[BEEF-vdW] Sr₂Pd₆BSi (C2/m, No. 12): density of states within about 0.4 eV of the Fermi energy = 0.412 states/eV per atom
[DFT (r2SCAN)] InGa₂BP₄ (Amm2, No. 38): volume = 19 Å^3/atom
[DFT (r2SCAN)] Cs₂Ga₃ intermetallic (Fmmm, No. 69), neutral vacancy on the Ga sublattice (VGa) (4-fold site), periodic cell with 30 atoms: mean radial shift ⟨Δr⟩ of the defect's first neighbours (negative if inward) = -0.139 angstrom, maximum change in position of a host atom = 0.286 angstrom
[DFT (r2SCAN)] Zr₅GaSn₃ intermetallic (P6₃/mcm, No. 193), Ti at the Zr position (TiZr) (8-fold site), 1 out of 20: lattice parameter a = 8.680 angstrom, c = 5.870 angstrom, average distance from the impurity site to the 8 nearest atoms = 2.987 angstrom, relative change in volume per atom = -0.732 %
[DFT (LDA)] gold silver telluride AuAg₅Te₈ (I4̄, No. 82), neutral native Ag interstitial (Agᵢ), 28-atom host supercell, chemical potentials taken from the elemental phases (remark: doubtful: it includes the strain energy of another functional's geometry): defect formation energy = 0.1 eV
[hybrid DFT (HSE06)] zinc tin selenide Zn₂SnSe₄ (P4̄2m, No. 111): computed largest gap near EF = 1.355 eV, computed HOMO-LUMO gap = 1.355 eV
[PET-MAD-S 1.6 (machine-learned potential)] Sc4Pd2AuGa (R-3m), Zn substituting for Ga, 1 in 4: substitution energy = 0.5 eV
[HISS] potassium sodium cadmium fluoride K₂NaCdF₆ (I4/m, No. 87), (100) slab, 6.0 Å thick: workfunction = 9.3 eV
[DFT-PBEsol] Hf₂AsP (R3̄m, No. 166): ΔEf = -1.2 eV atom⁻¹
[WC] PdCuGa intermetallic (I4mm, No. 107), (100) slab, 4.6 Å thick: workfunction = 4.5 eV
[SOGGA] (010)-oriented wurtzite-stannite Cu₂CdGeSe₄ surface, 13.7 Å thick (remark: doubtful: it includes the strain energy of another functional's geometry): surface energy σ = 0.5 J/m2
[WC] scandium telluride Sc₅Te₈ (C2/m, No. 12), neutral vacancy on the Sc sublattice (VSc) (site 1 of 3), periodic cell with 26 atoms: density of states within about 0.4 eV of the Fermi energy = 0.551 states/eV per atom
[hybrid DFT (HSE06)] MgZnGa₂Al₂O₈ (Imm2, No. 44): lattice parameter a = 5.768 angstrom, lattice constant b = 5.847 angstrom, c = 8.235 angstrom
[DFT (r2SCAN)] lanthanum gold zinc silicide LaAuZn₂Si (Imm2, No. 44), (100) slab, 12.7 Å thick: mean nearest-neighbour distance = 2.627 angstrom, film thickness measured between the outermost atomic centers = 10.83 angstrom, min. internuclear distance = 2.413 angstrom
[hybrid DFT (HSE06)] zinc tungsten nitride Zn₃WN₄ (I4̄2m, No. 121), O at the N position (ON), 1 out of 16 (remark: doubtful: the run may have ended in a false, metastable or unconverged electronic or spin state): computed HOMO-LUMO gap = 0.000 eV
[rMS-RPBEl] hafnium iridium gold silicide Hf₄IrAuSi₄ (P4/m, No. 83): reflectance at 589 nm = 48.95 %, n at 589 nm = 3.631, absorption index k at 589 nm = 2.646, n at 193 nm = 2.150, absorption index k at 193 nm = 2.541
[DFT (r2SCAN)] V₅RuGa₂ intermetallic (P4̄m2, No. 115), neutral Ga-on-vanadium antisite (Ga(V)) (site 1 of 2), periodic cell with 32 atoms: mean radial shift ⟨Δr⟩ of the defect's first neighbours (negative if inward) = 0.030 angstrom, maximum change in position of a host atom = 0.049 angstrom
[MACE-MPA-0 (machine-learned potential)] (0001)-oriented hcp Ba surface, 14.2 Å thick: surface energy σ = 0.2 J/m2
[DFT (LDA)] Sn₂Ge₂STe₃ (Cm, No. 8): volume = 26 Å^3/atom
[r2SCAN+rVV10] Mg₃PdAu intermetallic (Cmcm, No. 63), (110) slab, 9.0 Å thick (remark: doubtful: it includes the strain energy of another functional's geometry): surface energy σ = 1.3 J/m2
[hybrid DFT (HSE06)] tin hafnium fluoride Sn₂HfF₈, Pb at the Sn position (PbSn) in a sheet, 1 out of 8: substitution energy = -0.2 eV
[rev-vdW-DF2] (110)-oriented beta-Sr₂GeN₂ surface, 7.3 Å thick: computed band gap = 0.6 eV
[DFT (r2SCAN)] cadmium mercury telluride Cd₅HgTe₆ (R3, No. 146), neutral vacancy on the Cd sublattice (VCd) (site 2 of 3), periodic cell with 24 atoms: mean radial shift ⟨Δr⟩ of the defect's first neighbours (negative if inward) = -0.190 angstrom, maximum change in position of a host atom = 0.228 angstrom
[DFT-PBEsol] Co₂Pt₂Ni₃ intermetallic (C2/m, No. 12), (100) slab, 4.0 Å thick: surface energy σ = 2.6 J/m2
[r2SCAN+D3(BJ)] Hf₃TiS₄Se₄ (Pm, No. 6) (remark: doubtful): me* = 0.65 m₀
[TASK] Ga5P2Sb3 (R3m), (11-20) surface, 8.3 Å film: computed smallest valence-to-conduction band gap at the same k-point = 1.869 eV [experiment: GaP0.40Sb0.60 (alloy, zinc blende, F-43m): band gap 1.04 eV (film, 300 K, spectroscopic ellipsometry)]
[r2SCAN+rVV10] Ge2SiC (Pm), P substituting for Si (next to 3 C), 1 in 6 (remark: doubtful: it includes the strain energy of another functional's geometry): substitution energy = 1.7 eV
[DFT (r2SCAN)] Mg3Cd2Zn3O8 (Pm), neutral Cd vacancy (site 2 of 2), 32-atom cell: total spin magnetic moment of the cell = 2 μB, largest atomic spin magnetic moment = 0.672 μB
[DFT (LDA)] Ag2HgGeTe4 (I-4), neutral Hg vacancy, 32-atom cell, from the pure elements: defect formation energy = 1.0 eV
[DFT-PBEsol] Ag₁₂In₃Au intermetallic (Fmm2, No. 42): volume = 17 Å^3/atom
[DFT (r2SCAN)] RuRh2Pt6 (C2/m), (010) surface, 5.8 Å film: computed band gap = 0.0 eV
[r2SCAN+rVV10] Pb₄CdS₃Te₂ (C2/m, No. 12): computed band gap = 0.9 eV